Computed values

Task: estimate the LDA result for a strontium-on-calcium substitution (SrCa) in ordered Ba₀.₅Ca₀.₅Au (P4/mmm, no. 123) (1 of 8 replaced) (remark: doubtful: it includes the strain energy of another functional's geometry).
Answer: energy of substitution 0.17 eV

Task: estimate the BEEF-vdW result for Zr₆FeBi₂ (P31m, no. 157).
Answer: electronic DOS in a window of about ±0.4 eV centered on the Fermi energy 1.018 states/eV per atom

Q: What does r2SCAN+D3(BJ)-ATM give for N substituting for S in Zr2AgS4 (Fd-3m) (1 in 32)?
A: The energy of substitution is 0.48 eV.

Q: What does r2SCAN give for a neutral Co vacancy in TiCoAl (I4mm) (27-atom cell)?
A: The electronic DOS in a window of about ±0.4 eV centered on the Fermi energy is 0.884 states/eV per atom.

Task: estimate the r2SCAN+SOC result for a (010)-oriented surface of CaMg₂Rh (Pnma, no. 62) (3.9 Å thick).
Answer: work function φ 3.24 eV

Task: estimate the r2SCAN result for a neutral platinum-on-tin antisite defect (PtSn) in Sc₂PtSn (P2₁/m, no. 11) (supercell of 32 atoms).
Answer: average outward movement of the atoms coordinating the defect site -0.109 Å and max. displacement of host atoms 0.228 Å

Q: What does AM05 give for a (010)-oriented surface of BaLaCuS₃ (P2₁/m, no. 11) (4.1 Å thick)?
A: The electron affinity χ is 1.80 eV.

Task: estimate the PBEsol result for a (100)-oriented surface of CaScTaIr₂ (I4̄m2, no. 119) (6.5 Å thick).
Answer: work function φ 3.84 eV

Q: What does r2SCAN give for Ba7YAu2Ga2 (Cm) (middle pair)?
A: The minimum Y–Y separation is 5.023 Å.

Q: What does HSE06 give for Ta₂V₃Ni (R3̄m, no. 166)?
A: The electronic DOS in a window of about ±0.4 eV centered on the Fermi energy is 0.804 states/eV per atom.

Task: estimate the OFR2 result for PtTe (R3̄m, no. 166).
Answer: electronic DOS in a window of about ±0.4 eV centered on the Fermi energy 0.467 states/eV per atom

Task: estimate the HISS result for Br substituting for I in a sheet of CaTlTeI (1 in 9) (remark: doubtful).
Answer: electron affinity χ 3.50 eV

Task: estimate the PBEsol result for a (010)-oriented surface of Y₂PdGe (P2₁/m, no. 11) (12.8 Å thick).
Answer: γ_surf 1.36 J/m2

Q: What does r2SCAN give for CaO₂ (C2/c, no. 15)?
A: The calculated bandgap is 3.71 eV.

Q: What does optB88-vdW give for a platinum-on-iridium substitution (PtIr) (site 1 of 2) in BaIr (P6₃/mmc, no. 194) (1 of 16 replaced)?
A: The electronic DOS in a window of about ±0.4 eV centered on the Fermi energy is 1.036 states/eV per atom.

Q: What does HSE03 give for W4PtCuAl10 (I4/mmm)?
A: The C33 is 321.8 GPa, the C44 is 103.8 GPa and the Poisson's ratio from the Hill-averaged bulk and shear moduli is 0.251.

Q: What does PBEsol give for the (110) surface of Ni2CuAl (Pmmm) (8.2 Å film)?
A: The γ_surf is 1.86 J/m2.

Task: estimate the MS-B86bl result for a neutral Ta interstitial in Ta3RuSe8 (Cm) (24-atom cell).
Answer: electronic DOS in a window of about ±0.4 eV centered on the Fermi energy 0.401 states/eV per atom

Q: What does DD-r2SCANH give for Ba₂CdTeO₆ (R3̄, no. 148)?
A: The calculated maximum bandgap in the neighbourhood of the Fermi energy is 4.192 eV and the calculated HOMO-LUMO gap is 4.192 eV.
As measured, Ba2CdTeO6 (I4/m) has a band gap of 3.3 eV (powder, diffuse reflectance).

Q: What does r2SCAN give for a calcium-on-scandium substitution (CaSc) (site 1 of 2) in Sc₂TiO₅ (Cmc2₁, no. 36) (1 of 12 replaced)?
A: The calculated maximum bandgap in the neighbourhood of the Fermi energy is 2.329 eV and the calculated HOMO-LUMO gap is 1.359 eV.

Q: What does HSE06 give for a neutral oxygen interstitial (Oᵢ) in ordered ScTe₀.₂₅Se₀.₇₅ (Pmmm, no. 47) (supercell of 32 atoms) (remark: doubtful: the average over energy may be far from the value at the Fermi level itself, and can even change the other way)?
A: The electronic DOS in a window of about ±0.4 eV centered on the Fermi energy is 0.470 states/eV per atom.

Task: estimate the r2SCAN result for a cobalt-on-chromium substitution (CoCr) in TaCrB₄ (P6/mmm, no. 191) (1 of 4 replaced) (remark: doubtful).
Answer: energy of substitution 1.29 eV

Task: estimate the r2SCAN result for Al₂BPAs₂ (P3m1, no. 156) (remark: without LO-TO splitting).
Answer: highest Γ-point phonon frequency 657 cm-1

Q: What does r2SCAN give for MgPbGeSnSe4 (Imma)?
A: The mean separation ⟨d⟩ between germanium and its 6 closest neighbors is 2.935 Å.